| compound | space group | case | method | remark | result | measured |
|---|---|---|---|---|---|---|
| ordered In0.5Ga0.5P | No. 123 | - | SevenNet-0 (machine-learned potential) | - | mean atomic volume 21.9 Å³ per atom | - |
| β-tin monosulfide | - | -1.5% biaxial strain in the (100) plane, other dimensions held | MACE-MPA-0+D3(BJ) (machine-learned potential) | - | strain energy 2.781 meV atom⁻¹; mean in-plane stress (negative in compression) -1.329 GPa | - |
| Ge2Ir2NiSi | No. 156 | - | MACE-MPA-0 (machine-learned potential) | - | lowest zone-center optical phonon frequency (negative if imaginary) 41.95 1/cm | - |
| CaSb2Zn2 | No. 164 | - | DFT-LDA | - | N(E) within ~0.2 eV of E_F 0.055 states/eV per atom | - |
| GeHfS5Se5Sn3 | No. 156 | - | PET-OMat-S+D3(BJ) (machine-learned potential) | without LO-TO splitting | highest optical phonon frequency at Γ 342 1/cm | - |
| Ca4Mg7Zn | Amm2 | - | DFT (PBEsol) | - | heat of formation -0.12 eV per atom | - |
| TaNbN2 | Pmm2 | at 5 GPa | revPBE | - | N(E) within ~0.2 eV of E_F 0.056 states/eV per atom | - |
| lead titanate | No. 160 | - | DFT (PBEsol) | - | ρ 8.175 g/cm³; average distance from each atom to its closest neighbor 1.991 Å; cell parameter a 5.560 Å; cell parameter along the c axis 6.899 Å; ⟨d_NN⟩ (Pb site, 12-fold coordination) 2.807 Å | PbTiO3 (P4mm): density = 7.9 g/cm³ (single crystal) |
| Ca2Cu6P5 | No. 139 | - | PET-OMat-S (machine-learned potential) | - | mean atomic volume 15.2 Å³ per atom | - |
| In2Al2N3P | Pm | - | MACE-MPA-0 (machine-learned potential) | - | mean atomic volume 15.1 Å³ per atom | - |
| tellurium dioxide | No. 26 | - | PBE+D3(BJ) | - | ρ 5.748 g/cm³; cell parameter a 5.345 Å; cell parameter along the c axis 7.862 Å | TeO2 (paratellurite, P41212): density = 6 g/cm³ (293 K) |
| ordered GaP0.5As0.5 | No. 156 | on the lattice of Al2PAs | PET-OMat-S (machine-learned potential) | - | bulk elastic modulus 68 GPa | - |
| ordered W0.5Mo0.5S2 | - | 2D form, +1.6% uniaxial strain along a shortest lattice vector | DFT (PBEsol) | - | calculated band-gap energy 1.75 eV | - |
| Au2F2O5Pb3 | No. 139 | - | DFT (PBEsol) | - | ρ 10.21 g/cm³; average distance from each atom to its closest neighbor 2.274 Å; cell parameter a 4.138 Å; cell parameter along the c axis 21.53 Å; ⟨d_NN⟩ (Au site, 6-fold coordination) 2.125 Å | - |
| WMoSSe3 | P3m1 | +3% biaxial strain in the (0001) plane | PET-OMat-S+D3(BJ) (machine-learned potential) | - | strain energy 24.19 meV atom⁻¹; mean in-plane stress (negative in compression) 6.413 GPa | - |
| C3Si | P-4m2 | +2% biaxial strain in the (001) plane | hybrid DFT (HSE06) | - | calculated band-gap energy 2.60 eV | - |
| Na3As | Fm-3m | -1.5% uniaxial strain along [110] | DFT (PBEsol) | - | lowest zone-center optical phonon frequency (negative if imaginary) 90.20 1/cm | - |
| Ag2F7MgNi | No. 74 | - | DFT (r2SCAN) | - | net spin moment 0.00 Bohr magnetons per atom | - |
| molybdenum diselenide | - | 2D form, -1% biaxial strain in its plane | DFT (PBEsol) | - | electron affinity 3.75 eV | - |
| NbSiP | P4/nmm | - | DFT (r2SCAN) | - | N(E) within ~0.2 eV of E_F 0.218 states/eV per atom | - |
| C4CrEr | No. 55 | - | DFT (PBE) | - | cell parameter a 6.783 Å; cell parameter along the b axis 11.76 Å; cell parameter along the c axis 3.112 Å | - |
| trigonal tellurium | - | - | DFT-LDA | - | mean atomic volume 32.1 Å³ per atom | volume = 33.77 Å³/atom (diffraction) |
| Si2TiW | No. 26 | -2% uniaxial strain along [001] | DFT (PBEsol) | - | N(E) within ~0.2 eV of E_F 0.677 states/eV per atom; strain energy 3.363 meV atom⁻¹; applied uniaxial stress (σ > 0 for tension) -3.807 GPa | - |
| ordered W0.5Mo0.5O3 | No. 103 | - | DFT (PBEsol) | - | lowest zone-center optical phonon frequency (negative if imaginary) -188.9 1/cm | - |
| L12 TiPt3 | Pm-3m | +2.4% biaxial strain in the (001) plane, other dimensions held | AM05 | - | lowest zone-center optical phonon frequency (negative if imaginary) 94.05 1/cm | - |
| β-BaP2Zn2 | - | - | PET-MAD-S 1.6 (machine-learned potential) | - | heat of formation -0.85 eV per atom | - |
| CNRuTa | No. 186 | - | DFT (PBEsol) | - | N(E) within ~0.2 eV of E_F 0.636 states/eV per atom | - |
| ordered YSc0.5In0.5N2 | No. 160 | +0.5% biaxial strain in the (11-20) plane | DFT (PBE) | - | (11-20) out-of-plane strain -0.281 % | - |
| LiMo3Te6 | P-3m1 | - | DFT-LDA | - | calculated band-gap energy 0.00 eV | - |
| scandium tantalate | No. 115 | at 5 GPa | DFT-LDA | - | hole effective mass (harmonic mean over directions) 1.131 m_e | - |
| GST124 | - | 2D form | DFT (PBE) | doubtful | ionization potential 4.56 eV | - |
| ordered Mg0.5Zn0.5O | No. 115 | -1% biaxial strain in the (001) plane | rigid-ion Morse (force field) | - | strain energy 0.544 meV atom⁻¹; mean in-plane stress (negative in compression) -0.755 GPa | - |